DFT results

ordered Mg0.5Cd0.5Se in P-4m2 was studied in HSE06, where its calculated direct band gap equals 2.49 eV.

The (10-10) surface of Dy2Cr2Fe12Al3 in R-3m was studied in r2SCAN, where its electron work function equals 3.94 eV.

Within an optimally tuned hybrid with spin-orbit coupling, Zn2SnSe4 in I-42m is found to have a calculated E_gap of 2.25 eV.

Na2BaSnS4 in I-42m was studied in r2SCAN, where its density equals 3.35 g/cm³, its E_hull (compound itself excluded from the hull) equals 8 meV/atom and its cohesive energy E_c equals 3.81 eV atom⁻¹. In experiments on Na2BaSnS4 (tetragonal, I-42d), the density is 3.498 g/cm³ (single crystal, calculated from X-ray cell).

BaTiN2 in P4/nmm was studied in r2SCAN, where its incompressibility equals 111 GPa.

antifluorite dipotassium telluride was studied in r2SCAN, where its r2SCAN phonon thermal conductivity in the a direction at 300 K from Boltzmann transport theory equals 2.52 W/m·K, its b-axis lattice thermal conductivity at 300 K from the Boltzmann transport equation with r2SCAN equals 2.52 W/m·K, its phonon thermal conductivity along the c axis at 300 K from r2SCAN Boltzmann transport calculations equals 2.52 W/m·K, its r2SCAN BTE mean free path Λ_50 at 50% thermal conductivity accumulation at 300 K equals 19.6 nm, its isotopically pure average lattice thermal conductivity at 300 K (r2SCAN, BTE) equals 2.54 W/m·K and its four-phonon scattering rate of heat-carrying phonons normalized to their total rate at 300 K (Boltzmann equation, r2SCAN functional) equals 14.0 %.

Within optB86b-vdW, Y4Sb3 in R-3m (nonmagnetic calculation) is found to have a volume of 30.6 Å3/atom. In the lab, Y4Sb3 (I-43d) shows a volume of 26.47 Å³/atom (diffraction).

Within r2SCAN, HoNiSn in Pnma is found to have a density of 9.54 g/cm³, an E_hull (compound itself excluded from the hull) of -48 meV/atom and a N(E_F) of 0.52 per eV per atom.

Hf4GeN3 in P6_3/mmc was studied in r2SCAN, where its density equals 12.88 g/cm³, its E_hull (compound itself excluded from the hull) equals 79 meV/atom, its cohesive energy E_c equals 7.05 eV atom⁻¹ and its N(E_F) equals 0.31 per eV per atom.

CsCl-type PdBe was studied in r2SCAN, where its ρ_ph(300 K) along the best-conducting direction (r2SCAN) equals 10.09 μΩ cm.

Within r2SCAN+rVV10, c-boron monoarsenide is found to have a calculated direct band gap of 3.43 eV. When it is measured, the smallest direct gap is 4.12 eV (zinc blende, 300 K, spectroscopic ellipsometry).

chalcopyrite CdSiAs2 in I-42d (temperature: 300, grain: 20, mass of: Cd, mass: 24.3) was studied in Boltzmann equation in r2SCAN+rVV10, with Cd's mass set to 24.3, where its coherence fraction κ_C/(κ_P + κ_C) at 300 K from r2SCAN BTE calculations with one element's mass modified equals 1.00 %, its relative weight of four-phonon processes in the scattering of heat-conducting phonons at 300 K after changing the mass of one atomic species (r2SCAN Boltzmann transport) equals 16.0 %, its phonon mean free path at 50% cumulative lattice thermal conductivity at 300 K (BTE, r2SCAN, one element's mass changed) equals 181.0 nm, its a-axis lattice thermal conductivity κ_lat at 300 K with mass substitution on one element (r2SCAN, phonon BTE) equals 16.31 W/m·K, its b-direction κ_ph at 300 K from the Peierls–Boltzmann equation at the r²SCAN level, with one element assigned a different atomic mass equals 16.31 W/m·K and its c-axis lattice thermal conductivity at 300 K from the Boltzmann transport equation in r2SCAN with the atomic mass of one element altered equals 13.81 W/m·K.